Calculated properties

indium monotelluride (C2/m, No. 12), (001) biaxial strain, ε = -0.75%; PBE+D3 (remark: doubtful: the gap is so narrow that the bands may be crossed or inverted); computed smallest direct gap 0.232 eV; vs measured: unstrained InTe (tetragonal TlSe-type, I4/mcm): band gap = 0.4 eV (77 K, scanning tunnelling spectroscopy)
InGaSeTe (R3m); PET-OMAD-S+D3(BJ) (machine-learned potential); shear modulus (Hill average) 19.96 GPa; Young's modulus (Hill average) 50.22 GPa; elastic constant C11 73.79 GPa; elastic constant C12 24.48 GPa; elastic constant C13 17.34 GPa; elastic constant C33 51.92 GPa
As4O3S3 (C2); r2SCAN+D3(BJ)-ATM; volume 20.6 Å³ per atom
ThZn2 (P6/mmm, No. 191), applied [1-100]–[11-20] shear of +3.6%; PBEsol; computed band gap 0.00 eV
ZrCd2 (Fd-3m); PBE; computed band gap 0.00 eV
BiRuO3 (R3c, No. 161), (0001) biaxial strain, ε = -0.8%; MACE-MPA-0 (machine-learned potential); energy relative to the unstrained cell 1.123 meV/atom; mean in-plane stress, positive in tension -1.727 GPa
BiTeI, sheet, +2% biaxial strain in its plane; HSE03 (remark: doubtful); electron affinity 4.51 eV
Pb2BiTaO6 (P4/mmm), at 6 GPa; PBEsol; density of states within about 0.2 eV of the Fermi level 0.204 states/eV per atom
layered perovskite strontium orthotitanate, uniaxially strained by +2% along [100]; rigid-ion Morse (force field); volume 14.0 Å³ per atom; vs measured: unstrained Sr2TiO4 (I4/mmm): volume = 13.58 Å³/atom (diffraction)
ordered In0.25Al0.75Sb (Amm2, No. 38), uniaxially strained by +2% along [001], zero transverse strain; PBEsol; computed band gap 0.44 eV
Pb2TiSnO6 (Pmm2, No. 25), (100) biaxial strain, ε = -0.75%; revPBE; electron effective mass 0.60 electron masses
Al3NPAs (P3m1); PET-OMAD-S (machine-learned potential); bulk modulus 91 GPa
AgGaSeTe (Cm, No. 8); LDA; volume 21.9 Å³ per atom
hexagonal molybdenum phosphide, (0001) biaxial strain, ε = +2.4%; PBE; lattice constant a 3.317 Å; lattice constant c 3.148 Å; density 7.024 g/cm³; mean distance to the nearest neighbour 2.479 Å; shortest distance from P to its first shell of neighbours 2.479 Å; longest distance from P to its first shell of neighbours 2.479 Å; vs measured: unstrained MoP (hP2, P-6m2): a = 3.23 Å; unstrained MoP (hexagonal, P-6m2): density = 7.34 g/cm³ (298 K)
FeCoB2 (Pmn2_1, No. 31); LDA (remark: doubtful: it includes the strain energy of another functional's geometry); formation energy -0.47 eV per atom
antiperovskite Co3ZnN; PBEsol (remark: doubtful: it includes the strain energy of another functional's geometry); formation energy -0.15 eV per atom